DFT results

When monoclinic Pd₃NiGeSi₃ (Pm) is calculated with PW91, the mean atomic volume is 14.9 A^3/atom.
We ran RPBE on tetragonal PtNiAl₄ (I422) and found that its mean atomic volume is 15.5 A^3/atom.
When monoclinic Ge₂Bi₂STe₄ (Cm) is calculated with LDA, the mean atomic volume is 30.0 A^3/atom.
When orthorhombic MoNbO₄ (Cmmm) (at 4 gigapascals) is calculated with PBE, the mean atomic volume is 11.4 A^3/atom.
When hexagonal Li₂MgPb (P6₃/mmc) is calculated with PBEsol, the mean atomic volume is 22.6 A^3/atom. When Li2MgPb (Fm-3m) is measured, the volume is 19.49 Å³/atom (diffraction).
We ran LDA on monoclinic RuNiCu₄Al₆ (P2/m) and found that its mean atomic volume is 13.1 A^3/atom.
When Li2MnCoP2 (P-4m2) is calculated with PET-OMat-S (machine-learned potential), the mean atomic volume is 13.4 A^3/atom.
When trigonal PtTeSe (P3m1) is calculated with rev-vdW-DF2, the mean atomic volume is 22.6 A^3/atom.
We ran MACE-MPA-0 (machine-learned potential) on Mg2ZnO3 (I4/mmm) and found that its mean atomic volume is 9.8 A^3/atom.
We ran PBEsol on In3GaO6 (R3) (+1% biaxial strain in the (0001) plane) and found that its mean atomic volume is 12.1 A^3/atom.
We ran MACE-MPA-0 (machine-learned potential) on orthorhombic W₂MoSi₆ (Fmmm) (-1.5% uniaxial deformation along [001]) and found that its mean atomic volume is 13.4 A^3/atom.
When monoclinic Pt₄S₃Se₃Te₂ (Pm) (+4.5% uniaxial deformation along [100]) is calculated with vdW-DF-C09, the mean atomic volume is 21.1 A^3/atom.
When In3P2As (I-4m2) is calculated with PBE, the mean atomic volume is 27.7 A^3/atom.
We ran PET-OMat-S (machine-learned potential) on ferroelectric LiTaO₃ (R3c) (-0.8% uniaxial deformation along [0001]) and found that its mean atomic volume is 10.8 A^3/atom. As measured, unstrained LiTaO3 (R3c) has a volume of 10.57 Å³/atom (293 K, diffraction).
We ran PBEsol on rhombohedral Al₂PBi (R3m) and found that its mean atomic volume is 25.7 A^3/atom.
When orthorhombic AlCu (Pmmn) is calculated with PBE, the mean atomic volume is 13.7 A^3/atom. When AlCu (C2/m) is measured, the volume is 14.03 Å³/atom (diffraction).
We ran PBE on cubic SbF₃ (Fm-3m) and found that its mean atomic volume is 11.4 A^3/atom. As measured, SbF3 (Ama2) has a volume of 16.76 Å³/atom (diffraction).
We ran SevenNet-0 (machine-learned potential) on orthorhombic PtAgCuIn (Pmmm) and found that its mean atomic volume is 16.5 A^3/atom.
We ran LDA on tetragonal BSb (I4/mmm) and found that its mean atomic volume is 15.2 A^3/atom.
When cubic K₂SnBr₆ (Fm-3m) is calculated with r2SCAN, the mean atomic volume is 33.4 A^3/atom.
When MnAg3 (Pmm2) is calculated with PBEsol, the mean atomic volume is 16.2 A^3/atom.
We ran SevenNet-l3i5 (machine-learned potential) on pyrite-type PtSb₂ (Pa-3) and found that its mean atomic volume is 23.4 A^3/atom. When PtSb2 (Pa-3) is measured, the volume is 22.28 Å³/atom (diffraction).
When trigonal Ga₇YP₈ (P3m1) is calculated with GFN1-xTB (tight binding), the mean atomic volume is 22.7 A^3/atom.
When hexagonal LuNi₅ (P6/mmm) (+2% uniaxial deformation along [1-100]) is calculated with PBE, the mean atomic volume is 13.5 A^3/atom. In experiments on unstrained LuNi5 (P6/mmm), the volume is 13.39 Å³/atom (diffraction).